Simulation summary

## AlRu (Pm-3m, #221), in the AlNi lattice
SCAN results
computed E_gap: 0.00 eV
measured: unstrained AlRu (Pm-3m): band gap = 0 eV (metallic, no gap)

## ScGaAlN3 (P3m1, #156)
PBE0 results
computed E_gap: 3.30 eV

## Ba2STe (R-3m, #166), (0001) plane strained biaxially by +1.5%, remaining dimensions unchanged
DFT (PBEsol) results
computed E_gap: 1.51 eV

## Ta2S3Se (P3m1, #156)
SCAN results
computed E_gap: 0.00 eV

## Ag3In3Bi2 (Pm), +2% biaxial strain in the (001) plane, other dimensions held
DFT (PBEsol) results
computed E_gap: 0.00 eV

## Pb2SSe (P4/mmm, #123)
HSE03 results
computed E_gap: 0.48 eV
measured: PbS0.5Se0.5 (alloy, Fm-3m): band gap = 0.33 eV (300 K)

## YSc4GaN6 (Cmmm), -1.6% biaxial strain in the (010) plane
DFT (PBEsol) results
remark: doubtful: the gap is so narrow that the bands may be crossed or inverted
computed E_gap: 0.07 eV

## TaVSi2 (R-3m)
DFT (PBEsol) results
computed E_gap: 0.00 eV

## wurtzite ZnTe
PBE0@PBE results
computed E_gap: 2.67 eV
measured: ZnTe (P63mc): band gap = 2.3 eV (nanostructure, micro-photoluminescence of single nanowires at room temperature)

## InCuSn (I4/mmm)
PBEsol+D3(BJ) results
computed E_gap: 0.00 eV

## anti-Ruddlesden-Popper Ca4Sb2O (I4/mmm)
PBEsol+D4+SOC results
computed E_gap: 0.60 eV

## Sc3Ga3WO12 (R3, #146), in the In3Ga3WO12 lattice
DFT (PBE) results
computed E_gap: 3.34 eV